Calculated properties

ordered Zn₀.₅Cd₀.₅Se (space group P3m1, #156) (+2.4% (0001) biaxial strain) was studied in Stillinger-Weber (force field), where its volume per atom equals 25.8 Å^3/atom. ordered AlP₀.₅As₀.₅ (space group Pmn2₁, #31) (+1.6% (001) biaxial strain) was studied in LDA, where its calculated direct band gap equals 1.496 eV. ordered Ta₀.₅Nb₀.₅C (space group P6̄, #174) was studied in AM05, where its volume per atom equals 11.9 Å^3/atom. Mg₂Cu₃O₅ (space group I4̄m2, #119) was studied in MACE-MPA-0 (machine-learned potential), where its elastic stiffness coefficient c44 equals 43.48 GPa. Within PBEsol, a free-standing 2D crystal of ordered GaSe₀.₅S₀.₅ (remark: without LO-TO splitting) is found to have a highest-frequency Γ mode without LO–TO splitting of 338 1/cm. Within PW91, a free-standing 2D crystal of WReS₄ is found to have an electronic DOS in a window of about ±0.2 eV centered on the Fermi energy of 0.533 states/eV per atom. Within WC, Na₂Nb₂O₃Se₃ (space group R3, #146) (remark: doubtful: it includes the strain energy of another functional's geometry) is found to have a heat of formation of -1.53 eV/atom. Within PBEsol, ordered PbHf₀.₅Ti₀.₅O₃ (space group I4mm, #107) (+2% (100) biaxial strain) is found to have a calculated direct band gap of 2.482 eV. Hf₂TiNbN₄ (space group Pmmm, #47) (+2% (100) biaxial strain) was studied in PBEsol, where its lattice parameter a equals 3.063 Å, its cell parameter along the b axis equals 4.493 Å, its unit cell dimension c equals 6.375 Å, its ρ equals 10.48 g/cc, its average distance from each atom to its closest neighbor equals 2.193 Å and its d_min(N–first shell) equals 2.157 Å. ordered W₀.₂₅Mo₀.₇₅Se₀.₅Te₁.₅ (space group P3m1, #156) (+3% (0001) biaxial strain) was studied in PBEsol (remark: doubtful: the gap is so narrow that the bands may be crossed or inverted), where its calculated bandgap equals 0.14 eV. Mg₂Fe₅GeC₂ (space group P4/mbm, #127) was studied in PBE, where its largest on-site spin moment equals 0.900 Bohr magnetons. Co₄Cu (space group Cm, #8) (under uniaxial strain of -1% in the [100] direction) was studied in PBEsol, where its lattice parameter a equals 8.989 Å, its cell parameter along the b axis equals 2.477 Å, its unit cell dimension c equals 9.434 Å, its ρ equals 9.472 g/cc, its average distance from each atom to its closest neighbor equals 2.424 Å and its d_min(Cu–first shell) equals 2.435 Å. Within TPSS, CsPbF₂I (space group Pmmm, #47) (remark: doubtful: it includes the strain energy of another functional's geometry) is found to have a heat of formation of -2.05 eV/atom. Within PET-OMat-S (machine-learned potential), ordered NiGe₀.₅Si₀.₅ (space group P2₁, #4) (-0.8% (001) biaxial strain) is found to have a volume per atom of 12.3 Å^3/atom. Within r2SCAN, Sc₂PBr (space group Fmmm, #69) (under 3 GPa pressure) is found to have a lattice parameter a of 7.116 Å, a cell parameter along the b axis of 7.758 Å, a unit cell dimension c of 11.74 Å, a ρ of 4.115 g/cc, an average distance from each atom to its closest neighbor of 2.673 Å and a Br-site bond length averaged over the 4 nearest neighbours of 2.684 Å. When AgSbTe2 (P4/mmm) is measured, the volume is 27.91 Å³/atom (293 K, diffraction). Within PBE, AgSbTe2 (space group P42/mmc) is found to have a volume per atom of 28.5 Å^3/atom.